DFT-r2SCAN run on Al2PAs [R3m] finished: calculated E_gap = 1.72 eV
DFT-r2SCAN run on Pd8Ta3Si [P-6m2] finished: volume per atom = 15.5 Å3/atom
DFT-PBEsol run on Mn2ZnAl [P4/mmm], uniaxial [001] strain of +1.6%, laterally clamped finished: near-Fermi-level density of states (DOS, window half-width ≈ 0.2 eV) = 0.693 states/eV per atom, ⟨vF⟩ = 3.718 10⁵ m/s, near-EF spin polarization = -46.50 %, largest single-site spin moment (m_max) = 2.488 μ_B, strain-induced change in total energy = 1.500 meV per atom, uniaxial stress (tension positive) = 2.843 GPa
MACE-MPA-0 (machine-learned potential) run on Mn2Fe3 [Fmmm] finished: bulk modulus B0 = 102 GPa; vs expt.: Mn2Fe3 (alloy, Fm-3m): bulk modulus = 123 GPa (293 K, ultrasonic pulse-echo overlap)
DFT-r2SCAN run on Sb2Te3, sheet, +1% biaxial strain in its plane finished: strain-induced change in total energy = 1.244 meV per atom, average in-plane stress σ2D (+ tensile, − compressive) = 0.807 N/m
PBE+D3(BJ) run on In2NAs [Pmn2_1], ε_biax = +3.6% in the (001) plane finished: volume per atom = 22.6 Å3/atom
DFT-r2SCAN run on CaPtGa [Pnma] finished: near-Fermi-level density of states (DOS, window half-width ≈ 0.4 eV) = 0.512 states/eV per atom
DFT-r2SCAN run on YTiO3 [P6_3/mmc], at the lattice parameters of YScO3 finished: calculated E_gap = 0.00 eV; vs expt.: unstrained YTiO3 (Pnma): band gap = 1.0 eV (Mott gap, approximate)